Compound	Space group	System	Method	Result	experimental value
CsAu (cesium auride)	No. 221	-	PBEsol on HSE06 bands + spin-orbit coupling	directionally averaged electron mobility at 300 K 163.8 cm² V⁻¹ s⁻¹; μ_n (∥ strain plane, avg., 300 K) 163.8 cm² V⁻¹ s⁻¹; out-of-plane electron mobility at 300 K under in-plane strain 163.8 cm² V⁻¹ s⁻¹; μ_h (300 K, directional average) 386.0 cm² V⁻¹ s⁻¹; average hole drift mobility in the plane of strain at 300 K 386.0 cm² V⁻¹ s⁻¹; component of the hole mobility tensor normal to the strained plane at 300 K 386.0 cm² V⁻¹ s⁻¹	-
rock-salt BaTe	Fm-3m	-	DFT-PBEsol	electron effective mass m* 0.34 m_0	-
fluorite-type PtGa2	No. 225	-2% biaxial strain in the (110) plane	DFT (LDA)	volume 16.7 Å³/atom	unstrained PtGa2 (Fm-3m): volume 17.21 Å³/atom (diffraction)
B1 In1 P1 Sb1	No. 160	-	DFT-PBEsol	C13 36.59 GPa; C33 184.8 GPa; C44 37.20 GPa; ν_H 0.249; empirical-model Hv 7.020 GPa; speed of sound (longitudinal, polycrystalline) 5.083 km s⁻¹	-
fluorite-type strontium chloride	-	+1% biaxial strain in the (110) plane	DFT-PBEsol	softest optical mode frequency at q = 0 (negative if unstable) 132.8 cm-1; orientation-averaged phonon thermal conductivity at 300 K 2.472 W/(m·K); mean phonon thermal conductivity κ_ph at 300 K, excluding phonon-isotope scattering 2.488 W/(m·K)	unstrained SrCl2 (Fm-3m): thermal conductivity 2.3 W/(m K) (300 K)
clausthalite (lead(II) selenide)	-	+2.4% uniaxial strain along [001]	DFT-r2SCAN	volume 30.0 Å³/atom	unstrained PbSe (Fm-3m): volume 28.71 Å³/atom (diffraction)
CdMgTe2	P3m1	-	DFT-PBEsol	mass density 4.803 g/cm³; nearest-neighbor distance averaged over all atoms 2.796 Å; lattice parameter along the a axis 4.578 Å; lattice parameter c 7.467 Å; average of the 4 shortest interatomic distances from the Mg site 2.789 Å	-
cubic diamond (carbon)	-	-2% biaxial strain in the (001) plane	DFT-PBEsol	hole effective mass (harmonic mean over directions) 0.330 m_0; average in-plane stress (tensile positive) -25.26 GPa	C (diamond, Fd-3m): hole mass 1.1 m_e (single crystal, effective mass from Hall data, natural p-type, Hall measurements)